{"compound": "RuPd2NiGe2", "space_group": "P4/nmm", "system": "(100) surface, 5.5 Å film", "method": "DFT (LDA)", "work function [eV]": 4.89}
{"compound": "CsRbPb2Cl3IBr2", "space_group": "Pmm2", "method": "DFT-PBEsol", "volume [Å³ per atom]": 39.2}
{"compound": "CsKAg2O2", "space_group": "Immm", "method": "DFT (LDA)", "volume [Å³ per atom]": 23.1}
{"compound": "CoNiSi4", "space_group": "P4/mmm", "system": "(101) surface, 12.3 Å film", "method": "WC", "theoretical band gap [eV]": 0.00}
{"compound": "Hf2TiCN2", "space_group": "P3m1", "system": "Zr_Hf center (site 3 of 4), doped with 8.33% zirconium", "method": "DFT-PBE", "density of states within about 0.4 eV of the Fermi level [states/eV per atom]": 0.290}
{"compound": "GeAsSe", "system": "Vac_As⁰ center in a sheet, 24 atoms per supercell", "method": "DFT-PBE", "theoretical widest gap near the Fermi level [eV]": 0.807, "theoretical gap between filled and empty levels [eV]": 0.000}
{"compound": "SnSi2C3", "space_group": "Cm", "system": "P_Si center (site 1 of 4), sublattice concentration 1/8", "method": "DFT-PBE", "lattice constant a [Å]": 16.92, "lattice constant b [Å]": 3.249, "lattice constant c [Å]": 5.679, "mean distance from the doped site to its 4 nearest neighbours [Å]": 1.881, "change in volume per atom [%]": -0.683}
{"compound": "CdCl2-type cadmium dibromide", "space_group": "R-3m", "system": "isolated sheet, 3L", "lab value": "bulk CdBr2 (R-3m): band gap 4.47 eV", "method": "hybrid DFT (HSE06)", "theoretical band gap [eV]": 4.18}
{"compound": "GaAlNAs", "space_group": "P3m1", "method": "DFT (r2SCAN)", "density of states within about 0.2 eV of the Fermi level [states/eV per atom]": 0.127}
{"compound": "Sn2GeSSe5", "system": "In_Sn center (next to 2 S and 4 Se) in a sheet, doped with 16.7% indium", "method": "DFT-PBEsol", "remark": "doubtful", "net spin moment of the cell [μB]": 0.999}
{"compound": "ordered AlAs0.5Sb0.5", "space_group": "R3m", "system": "(11-20) facet, d_slab = 8.5 Å", "method": "DFT-PBE", "ionization energy [eV]": 5.06}
{"compound": "Sc5Al2N7", "space_group": "C2/m", "method": "DFT (r2SCAN)", "formation energy [eV per atom]": -1.91}
{"compound": "Pd2Ni5", "space_group": "C2/m", "system": "(1 0 0) facet, d_slab = 12.0 Å", "method": "DFT (LDA)", "magnetic moment [μB per atom]": 0.60}
{"compound": "Mo", "space_group": "Im-3m", "system": "(110) surface, 20.1 Å film", "lab value": "work function 4.95 eV ((110) face)", "method": "DFT-PBE", "work function [eV]": 4.54}
{"compound": "In2GaAlO6", "space_group": "P1", "system": "neutral In vacancy (6-fold site), 30-atom cell", "method": "DFT-PBE", "net spin moment of the cell [μB]": 0.987, "largest spin moment on one atom [μB]": 0.358}
{"compound": "In3GaTe2Se2", "space_group": "P3m1", "system": "neutral Ga interstitial, 32-atom cell, from the pure elements", "method": "r2SCAN+D3(BJ)", "formation energy [eV]": 1.47}
{"compound": "ordered Mg0.4Cd0.4Hg0.2Te0.6Se0.4", "space_group": "C2", "method": "DFT (r2SCAN)", "formation energy [eV per atom]": -0.76}
{"compound": "TiMoN2", "space_group": "P-6m2", "system": "(11-20) facet, d_slab = 8.6 Å", "method": "DFT-PBEsol", "work function [eV]": 4.07}
{"compound": "GeSiC", "space_group": "P3m1", "system": "(11-20) facet, d_slab = 6.6 Å", "method": "DFT-PBEsol", "mean distance to the nearest neighbour [Å]": 1.958, "distance between the film's outermost nuclei [Å]": 6.693, "shortest distance between two atoms [Å]": 1.818}
{"compound": "B6N3SbP2", "space_group": "P31m", "method": "PET-OMAD-S (machine-learned potential)", "formation energy [eV per atom]": 0.01}
{"compound": "InGaS3", "space_group": "R3c", "system": "(11-20) facet, d_slab = 6.4 Å", "lab value": "bulk InGaS3 (P61): band gap 2.73 eV (imaging spectroscopic ellipsometry)", "method": "DFT (r2SCAN)", "theoretical band gap [eV]": 1.61}
{"compound": "Cs2CuNbSe4", "space_group": "Fddd", "system": "(1 0 0) facet, d_slab = 5.7 Å", "method": "DFT-PBEsol", "electron affinity [eV]": 3.66}
{"compound": "MgZrN2", "space_group": "R-3m", "system": "(10-10) facet, d_slab = 5.6 Å", "method": "DFT-PBE", "surface energy [J/m²]": 2.82}
{"compound": "Ni3SnPbS2", "space_group": "R-3m", "method": "SevenNet-0 (machine-learned potential)", "elastic Debye temperature [K]": 211.5}